First-principles data

compound, space group, theory, average volume per atom [Å³/atom], measured
CeRh3, "Pm-3m, No. 221", PBE, 16.7, volume = 16.28 Å³/atom (diffraction)
LiHg2InTe4, I-42m, r2SCAN+rVV10, 33.6, -
Ta2Be, "I4/mcm, No. 140", r2SCAN, 14.8, -
CrVO4-type TiPO4, Cmcm, r2SCAN, 11.1, volume = 11.09 Å³/atom (diffraction)
LaWO4Cl, "Pnma, No. 62", r2SCAN+rVV10, 15.7, -
Zn2ThGe4O12, P4/nbm, r2SCAN, 12.4, -
CaPtSi, "I4_1md, No. 109", r2SCAN, 20.7, -
ZrAlSb, "P4/nmm, No. 129", r2SCAN+rVV10, 21.9, -
LiSr2IO6, C2/m, r2SCAN, 12.4, -
Sc2CBr2, R-3m, optB86b-vdW, 19.8, -
cubic gallium phosphide, -, r2SCAN, 20.3, volume = 20.24 Å³/atom (diffraction)
CaHgO2, "R-3m, No. 166", r2SCAN+rVV10, 17.0, -
ZrNbSnSb, "P2_1, No. 4", r2SCAN, 21.5, -
LaRhSi2As, "I4mm, No. 107", r2SCAN, 18.8, -
RbK3S4, "C2, No. 5", r2SCAN+rVV10, 32.0, -
delafossite CuGaO2, R-3m, r2SCAN+rVV10, 10.8, volume = 11.32 Å³/atom (diffraction)